Calculated properties

| compound | symmetry | case | experiment | functional | remark | volume [Å³/atom] |
|---|---|---|---|---|---|---|
| magnesium cadmium oxide Mg2CdO3 | Immm | biaxially strained by +1.5% in the (001) plane | - | optB88-vdW | - | 11.4 |
| La-Zn-Sn compound LaZnSn | Ima2 | under uniaxial strain of +0.8% in the [010] direction | - | PET-MAD-S 1.6 (machine-learned potential) | doubtful: it relaxed to a cell whose proportions differ from the given one's by over 8% | 26.4 |
| β-cuprous mercuric iodide | - | biaxially strained by -2.4% in the (100) plane | unstrained Cu2HgI4 (I-42m): volume 32.45 Å³/atom (diffraction) | MACE-MPA-0 (machine-learned potential) | - | 34.6 |
| Al8O8TeSe3 | C2/m | external pressure of 7.5 GPa | - | PET-OMAD-S (machine-learned potential) | - | 14.6 |
| cadmium telluride | - | - | volume 34.01 Å³/atom (diffraction) | SevenNet-0 (machine-learned potential) | - | 36.4 |
| strontium titanium tin oxide Sr2TiSnO6 | P4/mmm | external pressure of 16 GPa | - | rigid-ion Morse (force field) | - | 11.8 |
| cadmium zinc telluride Cd2ZnTe3 | I-4m2 | - | - | PET-MAD-S 1.6 (machine-learned potential) | - | 32.8 |
| ordered Ta0.5Nb0.5As0.375P0.625 | Pm | under uniaxial strain of +1.6% in the [100] direction | - | DFT (PBE) | - | 16.7 |
| lead tin niobium oxide Pb2SnNb3O9 | P-3m1 | - | - | r²SCAN+rVV10 | - | 13.2 |
| ordered TlMg0.5Zn0.5H3 | Fm-3m | biaxially strained by +0.8% in the (110) plane | - | DFT (PBE) | - | 13.0 |
| HgZnSe2 | P3m1 | - | - | DFT (PBE) | - | 27.0 |
| Ga2In2AsSb3 | Pm | - | - | DFT (PBEsol) | - | 30.0 |
| titanium molybdenum silicide TiMoSi2 | P21/m | under uniaxial strain of -3.6% in the [001] direction | - | MACE-MPA-0 (machine-learned potential) | doubtful: it relaxed to a cell whose proportions differ from the given one's by over 8% | 14.3 |
| PdSeS | P21/c | under uniaxial strain of -0.5% in the [001] direction | - | rVV10 | - | 21.2 |
| ordered GaAs0.8Sb0.2 | R3m | biaxially strained by -1% in the (10-10) plane | - | vdW-DF-C09 | - | 24.2 |
| ordered CuAl0.5Ga0.5O2 | P-3m1 | biaxially strained by -0.8% in the (10-10) plane | - | SevenNet-l3i5 (machine-learned potential) | - | 10.7 |
| ordered Sn0.125Ge0.875 | Amm2 | under uniaxial strain of +1% in the [100] direction | - | DFT (PBEsol) | - | 24.5 |
| type-VIII clathrate silicon | - | under uniaxial strain of +3.6% in the [001] direction | unstrained Si (Fd-3m): volume 20.02 Å³/atom (300 K, diffraction) | DFT-LDA | - | 22.1 |
| Zr2PbSiO8 | I-4m2 | under uniaxial strain of +1.6% in the [001] direction | - | DFT (PBEsol) | - | 12.5 |
| ordered CdS0.8Se0.2 | R3m | external pressure of 6 GPa | - | Stillinger-Weber (force field) | - | 23.2 |
| Ti2CSi | Pmmn | external pressure of 3 GPa | - | DFT (PBE) | - | 13.1 |
| cobalt cadmium oxide CoCdO3 | C2/c | - | - | SevenNet-l3i5 (machine-learned potential) | - | 11.6 |
| In2Ga2AlP5 | R3m | -3.6% biaxial strain in the (0001) plane | - | PET-OMat-S (machine-learned potential) | - | 21.8 |
| Ru-In compound RuIn3 | P42/mnm | - | - | MACE-MPA-0 (machine-learned potential) | - | 22.8 |